Relaxed structures from a DFT study of Er on Zr's site in ZrO2 (P42/nmc)

They can include metastable forms and reference structures, such as a clean host or a free molecule. Learned potentials proposed many of the starting structures, and made any amorphous part.

A periodic cell (ErO96Zr47, charge +1), relaxed in r2SCAN:
144
Lattice="0 -7.2017 10.4544 7.2017 -10.8025 0 7.2017 10.8025 0" pbc="T T T"
O 8.091 -6.138 0.213
O 8.105 -2.677 0.22
O 4.419 0.888 0.198
O 8.107 0.887 0.247
O 11.782 0.882 0.241
O 8.104 7.902 0.222
O 4.614 -6.371 0.262
O 11.805 -2.665 0.268
O 4.392 -2.649 0.262
O 4.391 4.42 0.264
O 8.11 4.449 0.255
Zr 8.105 -7.813 1.346
Zr 4.502 -4.504 1.268
Zr 11.702 -4.525 1.282
Zr 8.113 -4.396 1.332
Zr 4.511 -0.884 1.321
Zr 8.113 -0.902 1.308
Zr 11.708 -0.91 1.329
Zr 4.514 2.656 1.334
Zr 8.112 2.667 1.317
Zr 11.714 2.679 1.322
O 8.021 -9.92 1.358
Zr 0.906 -1.222 1.353
Zr 8.105 6.169 1.352
O 2.701 -4.534 2.334
O 6.313 -4.515 2.324
O 9.899 -4.509 2.337
O 6.313 -0.977 2.325
O 9.908 -0.914 2.346
O 6.318 2.741 2.339
O 9.911 2.674 2.342
O 6.311 6.277 2.34
O 6.287 -8.059 2.382
O 9.919 -8.049 2.371
O 2.724 -0.99 2.373
O 13.485 -0.994 2.38
O 8.037 -9.936 2.827
O 4.61 0.887 2.781
O 4.482 -6.289 2.866
O 8.105 -6.296 2.868
O 4.517 -2.763 2.877
O 11.685 -2.757 2.876
O 0.907 -2.742 2.881
O 8.12 -2.713 2.862
O 8.093 0.881 2.859
O 11.683 0.877 2.866
O 4.519 4.519 2.878
O 8.118 4.484 2.917
Zr 2.721 -6.292 3.944
Zr 6.275 -6.309 3.915
Zr 9.937 -6.334 3.93
Zr 2.742 -2.698 3.933
Zr 6.307 -2.708 3.913
Zr 9.91 -2.723 3.927
Zr 13.476 -2.717 3.933
Er 2.78 0.877 3.943
Zr 6.311 0.893 3.929
Zr 9.871 0.894 3.937
Zr 6.296 4.492 3.943
Zr 6.186 -9.919 3.981
O 6.305 -4.508 4.944
O 6.341 -0.905 4.943
O 6.249 -11.719 4.97
O 6.249 -8.112 4.964
O 2.696 -4.492 4.976
O 9.903 -4.528 4.962
O 13.491 -4.518 4.968
O 9.908 -0.914 4.953
O 6.323 2.681 4.962
O 9.913 2.696 4.958
O 9.912 -8.045 5.051
O 2.702 -0.998 5.063
O 8.048 -9.921 5.414
O 4.502 -9.917 5.481
O 4.498 -6.297 5.465
O 8.051 -6.318 5.478
O 11.737 -6.313 5.477
O 0.831 -2.721 5.498
O 4.558 -2.707 5.481
O 8.113 -2.716 5.484
O 11.69 -2.718 5.485
O 4.54 0.879 5.492
O 8.138 0.9 5.493
O 8.104 4.497 5.591
Zr 8.121 -11.715 6.512
Zr 4.518 -8.1 6.519
Zr 8.123 -8.128 6.495
Zr 11.673 -8.117 6.523
Zr 4.519 -4.499 6.513
Zr 8.101 -4.518 6.506
Zr 11.692 -4.515 6.516
Zr 4.482 -0.917 6.549
Zr 8.098 -0.915 6.523
Zr 11.704 -0.926 6.548
Zr 0.893 -4.483 6.572
Zr 8.095 2.677 6.572
O 6.31 -11.733 7.568
O 9.893 -11.718 7.616
O 2.723 -8.078 7.579
O 6.318 -8.131 7.557
O 9.886 -8.145 7.602
O 2.73 -4.545 7.582
O 6.312 -4.497 7.562
O 9.891 -4.494 7.564
O 13.472 -4.539 7.588
O 6.307 -0.895 7.569
O 9.892 -0.892 7.571
O 6.274 2.723 7.582
O 4.557 -6.322 8.044
O 8.108 -13.553 8.098
O 4.492 -9.905 8.093
O 8.102 -9.931 8.067
O 8.109 -6.314 8.088
O 11.644 -6.318 8.067
O 4.49 -2.714 8.097
O 8.098 -2.698 8.105
O 11.705 -2.706 8.096
O 4.504 0.891 8.105
O 8.098 0.924 8.102
O 0.893 -6.313 8.31
Zr 6.298 -9.893 9.104
Zr 9.901 -9.9 9.126
Zr 2.794 -6.316 9.081
Zr 6.327 -6.316 9.127
Zr 9.874 -6.32 9.149
Zr 13.404 -6.321 9.1
Zr 6.293 -2.739 9.123
Zr 9.904 -2.737 9.118
Zr 6.302 -13.505 9.152
Zr 2.698 -9.923 9.156
Zr 2.698 -2.711 9.167
Zr 6.298 0.873 9.155
O 6.52 -15.366 10.198
O 6.209 -11.657 10.158
O 9.984 -11.671 10.19
O 2.457 -8.058 10.195
O 6.279 -8.098 10.177
O 9.929 -8.104 10.202
O 2.449 -4.575 10.196
O 6.279 -4.533 10.186
O 9.937 -4.527 10.186
O 6.214 -0.972 10.173
O 10.001 -0.966 10.165
O 6.525 2.728 10.197

A periodic cell (ErO40Zr19, charge +1), relaxed in HSE06 with forces of up to 0.11 eV/Å left:
60
Lattice="3.6008 7.2017 -5.2272 3.6008 7.2017 5.2272 7.2017 -3.6008 -5.2272" pbc="T T T"
O 9.864 2.515 -8.13
O 8.135 4.525 -7.623
Zr 6.272 4.536 -6.56
Zr 9.797 4.592 -6.456
O 6.352 2.69 -5.583
O 9.85 2.769 -5.551
O 6.097 6.392 -5.479
O 9.906 6.379 -5.477
O 13.762 9.927 -5.529
O 8.052 8.144 -5.055
O 8.134 1.023 -5.034
O 4.591 4.362 -5.037
O 8.051 4.622 -5.035
O 11.727 8.157 -5.015
Zr 4.503 2.578 -3.958
Zr 8.091 2.825 -3.989
Zr 8.137 -0.615 -3.887
Zr 4.507 5.997 -3.889
Zr 11.74 6.328 -3.937
Zr 8.1 6.414 -3.912
Zr 8.118 9.901 -3.92
Zr 11.712 9.903 -3.929
O 4.39 8.089 -3.835
O 6.309 -0.826 -2.852
O 2.724 2.664 -2.865
O 6.309 2.658 -2.946
O 9.88 2.773 -2.948
O 6.321 6.242 -2.858
O 9.888 6.179 -2.915
O 9.921 10.022 -2.94
O 6.341 9.967 -2.849
O 8.236 8.1 -2.483
O 4.535 0.923 -2.422
O 8.142 0.929 -2.385
O 4.503 4.454 -2.381
O 8.05 4.455 -2.411
O 11.65 8.019 -2.406
O 4.402 8.054 -2.405
O 8.108 11.788 -2.386
Zr 2.787 0.909 -1.392
Zr 6.326 0.941 -1.357
Zr 9.832 4.468 -1.429
Zr 2.65 4.51 -1.311
Zr 6.294 4.502 -1.332
Zr 9.936 8.042 -1.306
Er 6.371 8.065 -1.285
Zr 6.348 11.681 -1.293
O 2.434 2.609 -0.265
O 6.265 2.729 -0.298
O 10.139 6.218 -0.282
O 6.273 6.144 -0.155
O 6.306 9.964 -0.174
O 4.301 4.464 0.239
O 8.22 4.457 0.197
O 8.197 7.999 0.21
O 4.466 8.109 0.274
Zr 8.129 6.212 1.307
Zr 4.517 6.286 1.303
O 6.357 6.314 2.364
O 4.524 8.06 2.998

A periodic cell (ErO40Zr19, charge +1), relaxed in DD-RSH-CAM with forces of up to 0.17 eV/Å left:
60
Lattice="3.6008 7.2017 -5.2272 3.6008 7.2017 5.2272 7.2017 -3.6008 -5.2272" pbc="T T T"
O 9.861 2.505 -8.143
O 8.135 4.533 -7.61
Zr 6.269 4.537 -6.558
Zr 9.791 4.593 -6.454
O 6.356 2.691 -5.599
O 9.845 2.771 -5.565
O 6.1 6.39 -5.49
O 9.903 6.38 -5.49
O 13.76 9.921 -5.541
O 8.134 1.024 -5.021
O 4.598 4.361 -5.022
O 8.058 4.623 -5.023
O 8.048 8.145 -5.042
O 11.72 8.156 -5.003
Zr 4.501 2.577 -3.956
Zr 8.093 2.828 -3.991
Zr 8.138 -0.616 -3.886
Zr 4.507 5.997 -3.887
Zr 11.742 6.329 -3.935
Zr 8.105 6.417 -3.911
Zr 8.12 9.902 -3.922
Zr 11.713 9.902 -3.932
O 4.388 8.089 -3.826
O 6.31 2.657 -2.961
O 9.881 2.776 -2.96
O 9.922 10.031 -2.958
O 6.306 -0.818 -2.866
O 2.724 2.659 -2.875
O 6.325 6.238 -2.868
O 9.891 6.171 -2.928
O 6.344 9.967 -2.859
O 8.244 8.096 -2.475
O 4.534 0.93 -2.409
O 8.143 0.918 -2.375
O 8.052 4.449 -2.399
O 4.502 4.463 -2.37
O 11.649 8.017 -2.392
O 4.394 8.054 -2.406
O 8.108 11.789 -2.372
Zr 2.785 0.911 -1.389
Zr 6.325 0.94 -1.363
Zr 9.836 4.467 -1.429
Zr 2.647 4.514 -1.309
Zr 6.295 4.501 -1.337
Zr 9.938 8.042 -1.302
Er 6.37 8.065 -1.287
Zr 6.349 11.679 -1.293
O 2.432 2.612 -0.276
O 6.262 2.73 -0.316
O 10.139 6.22 -0.294
O 6.273 6.137 -0.162
O 6.305 9.97 -0.18
O 8.227 4.455 0.212
O 8.192 8 0.221
O 4.294 4.466 0.253
O 4.469 8.109 0.288
Zr 8.127 6.21 1.308
Zr 4.52 6.285 1.307
O 6.357 6.318 2.355
O 4.524 8.057 3.014

A periodic cell (ErO40Zr19, charge +1), relaxed in r2SCAN with forces of up to 0.51 eV/Å left:
60
Lattice="3.6008 7.2017 -5.2272 3.6008 7.2017 5.2272 7.2017 -3.6008 -5.2272" pbc="T T T"
O 9.868 2.523 -8.119
O 8.139 4.516 -7.64
Zr 6.275 4.531 -6.565
Zr 9.807 4.597 -6.461
O 6.355 2.682 -5.573
O 9.849 2.771 -5.542
O 6.095 6.395 -5.467
O 9.905 6.382 -5.461
O 13.758 9.934 -5.516
O 4.588 4.36 -5.051
O 8.057 8.143 -5.066
O 8.136 1.015 -5.046
O 8.042 4.621 -5.045
O 11.737 8.158 -5.028
Zr 4.502 2.574 -3.964
Zr 8.089 2.822 -3.991
Zr 8.142 -0.62 -3.882
Zr 4.506 5.999 -3.888
Zr 11.738 6.326 -3.941
Zr 8.083 6.414 -3.907
Zr 8.114 9.902 -3.914
Zr 11.713 9.903 -3.926
O 4.397 8.089 -3.819
O 2.724 2.674 -2.86
O 6.309 2.655 -2.936
O 9.878 2.769 -2.941
O 9.877 6.18 -2.906
O 9.918 10.014 -2.925
O 6.318 -0.83 -2.838
O 6.308 6.26 -2.843
O 6.337 9.949 -2.832
O 8.217 8.102 -2.478
O 4.538 0.915 -2.431
O 8.15 0.947 -2.389
O 4.507 4.438 -2.386
O 8.042 4.461 -2.424
O 11.646 8.018 -2.423
O 4.428 8.051 -2.374
O 8.107 11.793 -2.402
Zr 2.787 0.908 -1.395
Zr 6.334 0.948 -1.353
Zr 9.825 4.467 -1.431
Zr 2.648 4.51 -1.316
Zr 6.292 4.508 -1.33
Zr 9.93 8.038 -1.31
Er 6.383 8.066 -1.282
Zr 6.354 11.68 -1.296
O 2.44 2.602 -0.252
O 6.265 2.732 -0.278
O 10.135 6.214 -0.266
O 6.274 6.168 -0.16
O 6.308 9.945 -0.18
O 4.3 4.468 0.229
O 8.209 4.458 0.18
O 8.193 7.997 0.197
O 4.47 8.113 0.243
Zr 8.135 6.212 1.3
Zr 4.518 6.297 1.297
O 6.359 6.308 2.368
O 4.521 8.062 2.978
